DFT results

In the lab, PbS (Fm-3m) shows a shear modulus of 31.9 GPa (galena, 298 K, Voigt-Reuss-Hill average), a Young's modulus of 71.5 GPa (galena), a C11 of 127 GPa (galena, single crystal, 298 K), a C12 of 29.8 GPa (300 K), a C44 of 23 GPa (300 K) and a Poisson's ratio of 0.28 (rock salt, ultrasonic sound velocity). With PBEsol, we obtain for rock-salt PbS a shear modulus (Hill average) of 32.27 GPa, a Young's modulus (Hill average) of 82.30 GPa, an elastic constant C11 of 146.5 GPa, an elastic constant C12 of 18.33 GPa, an elastic constant C44 of 19.60 GPa and a Poisson's ratio (Hill average) of 0.275.